{"compound": "HfS₃C₂N₂", "space_group": "C2/m", "method": "r²SCAN+rVV10", "volume per atom [Å3/atom]": 21.3}
{"compound": "Ga₂Zn₃Si₃N₈", "space_group": "P4̄", "method": "r²SCAN+rVV10", "volume per atom [Å3/atom]": 10.4}
{"compound": "PtBa₂", "space_group": "P3̄m1", "method": "r²SCAN+rVV10", "volume per atom [Å3/atom]": 44.6}
{"compound": "PtPbSe₂", "space_group": "P3̄m1", "method": "HSE06", "volume per atom [Å3/atom]": 26.0}
{"compound": "SnIn₂ZnN₄", "space_group": "I4̄2m", "method": "r2SCAN", "volume per atom [Å3/atom]": 14.5}
{"compound": "Al₄Ge₇Si₂As₃", "space_group": "P4̄m2", "method": "PBEsol", "volume per atom [Å3/atom]": 22.5}
{"compound": "ZrH", "space_group": "P4/nmm", "observed": "ZrH (P42/mmc): volume 13.01 Å³/atom (diffraction)", "method": "vdW-DF3-opt2", "volume per atom [Å3/atom]": 13.0}
{"compound": "Pd₂RhCsSb₂", "space_group": "P3̄m1", "method": "PBEsol", "volume per atom [Å3/atom]": 24.7}
{"compound": "BeFeLaB", "space_group": "Pc", "system": "spin polarization neglected", "method": "r²SCAN+rVV10", "volume per atom [Å3/atom]": 14.3}
{"compound": "AgLiF₄", "space_group": "C2/c", "method": "HSE06", "volume per atom [Å3/atom]": 12.8}
{"compound": "TlAu₃Rb₂", "space_group": "Pmma", "observed": "volume 28.76 Å³/atom (293 K, diffraction)", "method": "r2SCAN", "volume per atom [Å3/atom]": 29.7}
{"compound": "ordered Hf₂Te₀.₅Se₀.₅", "space_group": "P6̄m2", "method": "r2SCAN", "volume per atom [Å3/atom]": 22.2}
{"compound": "RuMoZr₂", "space_group": "Fm3̄m", "method": "PBE", "volume per atom [Å3/atom]": 18.0}
{"compound": "GeOsS", "space_group": "Pmn2₁", "method": "r2SCAN", "volume per atom [Å3/atom]": 16.1}
{"compound": "VCuRb₂S₄", "space_group": "Fddd", "observed": "volume 26.55 Å³/atom (293 K, diffraction)", "method": "r²SCAN+rVV10", "volume per atom [Å3/atom]": 25.9}
{"compound": "Hf₂B₃Cl", "space_group": "P3̄m1", "method": "r²SCAN+rVV10", "volume per atom [Å3/atom]": 12.4}
{"compound": "NaLi2NbSe4", "space_group": "I-42m", "method": "r²SCAN+rVV10", "volume per atom [Å3/atom]": 20.9}
{"compound": "GaAgGeSe₄", "space_group": "I4̄", "method": "r²SCAN+rVV10", "volume per atom [Å3/atom]": 24.8}
{"compound": "In5S2Cl", "space_group": "I4/mcm", "method": "r²SCAN+rVV10", "volume per atom [Å3/atom]": 25.6}
{"compound": "BaMgHF3", "space_group": "Cmc21", "method": "r²SCAN+rVV10", "volume per atom [Å3/atom]": 13.9}
{"compound": "Al₂Pd₂La", "space_group": "I4/mmm", "method": "r2SCAN", "volume per atom [Å3/atom]": 20.0}
{"compound": "Pd₂CaH₂", "space_group": "Imm2", "method": "r2SCAN", "volume per atom [Å3/atom]": 12.6}
{"compound": "Ti₂O₂F", "space_group": "I4/mmm", "method": "r2SCAN", "volume per atom [Å3/atom]": 10.4}
{"compound": "TlF", "space_group": "P4/nmm", "observed": "volume 21.91 Å³/atom (diffraction)", "method": "r²SCAN+rVV10", "volume per atom [Å3/atom]": 20.3}